Simulation summary

## trigonal MoSiC<sub>2</sub> in P3m1
LDA results
remark: doubtful
N(E) within ~0.2 eV of E<sub>F</sub>: 0.283 states/eV per atom

## orthorhombic ZrNbSi<sub>4</sub> in F222
PBE results
N(E) within ~0.2 eV of E<sub>F</sub>: 0.230 states/eV per atom

## rhombohedral CuInAsCl in R3m
MS2 results
computed lowest direct bandgap: 0.298 eV

## Ta2NbN3 in P-62m
SevenNet-l3i5 (machine-learned potential) results
volume per atom: 11.7 Å³/atom

## orthorhombic Si<sub>5</sub>C<sub>3</sub>Ge<sub>2</sub> in Imm2
PET-MAD-S 1.6 (machine-learned potential) results
volume per atom: 14.6 Å³/atom

## rocksalt MgO, +4.5% biaxial strain parallel to (111), zero out-of-plane strain
LDA results
ΔE vs. the undeformed cell: 44.60 meV/atom
⟨σ<sub>∥</sub>⟩ (tension positive): 15.78 GPa

## trigonal ZrSSe in P3m1
rev-vdW-DF2 results
volume per atom: 23.8 Å³/atom

## monoclinic LuTaO<sub>4</sub> in P2/c, (001) in-plane biaxial strain of +1.5%
PBE results
volume per atom: 12.8 Å³/atom
experiment: unstrained LuTaO4 (P2/c): volume = 11.92 Å³/atom (diffraction)